HSE06@PBE run on InGaAlAs3 (Cm), ε_[001] = -1%, uniaxial finished: calculated minimum direct energy gap = 1.329 eV
MS2 run on SiGe (C2/c), at 0.5 GPa finished: calculated minimum direct energy gap = 1.029 eV
DFT (PBE) run on CdZnSeTe (P3m1), ε_[11-20] = +2.4%, uniaxial (remark: doubtful: the gap is so narrow that the bands may be crossed or inverted) finished: calculated minimum direct energy gap = 0.062 eV
HSE06@PBE run on PbHf2SiO8 (Imm2) finished: calculated minimum direct energy gap = 2.724 eV
GLLB-SC run on BaPbAsI (Pmm2) finished: calculated minimum direct energy gap = 1.769 eV
rSCAN run on Li2TaNbO6 (R-3), -3.6% uniaxial strain along [0001], other dimensions held finished: calculated minimum direct energy gap = 3.411 eV
HSEsol run on In3Ga2AlP6 (Cm), with the lattice vectors of In3Ga2AlAs6 finished: calculated minimum direct energy gap = 0.873 eV
HSE06@PBE run on gamma-germanium nitride finished: calculated minimum direct energy gap = 3.125 eV
HSEsol run on ordered Ba0.5Sr0.5O (R-3m), under biaxial strain of -4.5% in the (0001) plane, other dimensions fixed finished: calculated minimum direct energy gap = 3.749 eV
PW91 run on ScInYN3 (P-3m1), under biaxial strain of +0.75% in the (0001) plane finished: calculated minimum direct energy gap = 1.006 eV
HSE06@PBE run on ordered GaAs0.25P0.75 (P-43m), ε_[110] = -2.4%, uniaxial finished: calculated minimum direct energy gap = 1.768 eV
DFT (PBEsol) run on La2GaAlO6 (P4/mmm) finished: calculated minimum direct energy gap = 3.537 eV
MS2 run on NaLiNb2O6 (R3), under biaxial strain of +1.5% in the (0001) plane finished: calculated minimum direct energy gap = 3.435 eV
GW (G0W0 from PBE) run on HfSSe (P3m1), +2.25% [1-100]/[0001] shear strain finished: calculated minimum direct energy gap = 2.348 eV
DFT (PBEsol) run on perovskite lanthanum lutetium oxide, under uniaxial strain of +3% in the [001] direction, other dimensions fixed finished: calculated minimum direct energy gap = 4.083 eV; vs measured: unstrained LaLuO3 (perovskite, Pnma): optical gap 5.6 eV
HSE06@PBE run on cubic gallium nitride finished: calculated minimum direct energy gap = 3.031 eV; vs measured: band gap 3.3 eV (zincblende, 0 K)
HSE06@PBE run on ordered Cd0.5Zn0.5F2 (Cmmm), ε_[100] = -1%, uniaxial finished: calculated minimum direct energy gap = 5.337 eV
HSE06+D3(BJ) run on In3P2Sb (Imm2) finished: calculated minimum direct energy gap = 0.639 eV
HSE06@PBE run on HfZr2S6 (P-3m1), +2.25% [1-100]/[11-20] shear strain finished: calculated minimum direct energy gap = 2.580 eV
DFT (PBE) run on PbCaTi2O6 (P4/mmm), at 4.5 gigapascals finished: calculated minimum direct energy gap = 2.086 eV
GW (G0W0 from PBE) run on aluminum nitride (Fm-3m) finished: calculated minimum direct energy gap = 7.131 eV; vs measured: AlN (F-43m): smallest direct gap 5.93 eV (film, spectroscopic ellipsometry)
vdW-DF-cx run on ZrO2 (Pca21), -1% biaxial strain in the (001) plane finished: calculated minimum direct energy gap = 3.922 eV; vs measured: unstrained ZrO2 (monoclinic, P21/c): smallest direct gap 5.3 eV (electron energy loss spectroscopy)
GLLB-SC run on cubic sodium selenoantimonate (I-43m) finished: calculated minimum direct energy gap = 2.055 eV
DFT (PBEsol) run on rock-salt lead selenide, under biaxial strain of +2% in the (111) plane, other dimensions fixed finished: calculated minimum direct energy gap = 0.254 eV; vs measured: unstrained PbSe (rocksalt, Fm-3m): smallest direct gap 0.29 eV (300 K)
DFT (PBEsol) run on CsFeTe2 (C2/c) finished: calculated minimum direct energy gap = 0.539 eV
DFT (PBE) run on Mg2Pd3O8 (P63mc) finished: calculated minimum direct energy gap = 0.791 eV
HSE06@PBE run on ordered Mg0.5Zn0.5O (Pm), +2.25% [001]/[010] shear strain finished: calculated minimum direct energy gap = 3.435 eV; vs measured: Mg0.5Zn0.5O (alloy, P63mc): band gap 4.5 eV (film)
GW (G0W0 from PBE) run on CuPt-ordered GaAlAs2 (R3m) finished: calculated minimum direct energy gap = 1.681 eV
r2SCAN meta-GGA run on rutile hafnium oxide finished: calculated minimum direct energy gap = 4.546 eV; vs measured: HfO2 (phase not stated): smallest direct gap 5.9 eV
TPSS run on SnWO5 (Pm), +3% [001]/[010] shear strain (remark: doubtful: the cells may differ in a second way, such as a distortion that only some of them made, so their differences needn't come from the stated change) finished: calculated minimum direct energy gap = 1.282 eV
DFT (PBE) run on WReS2Se2, sheet finished: calculated minimum direct energy gap = 0.451 eV
PBEsol0 run on zinc-blende InAs (F-43m), at 4 GPa finished: calculated minimum direct energy gap = 0.916 eV; vs measured: InAs (F-43m) at ambient pressure: band gap 0.35 eV (bulk)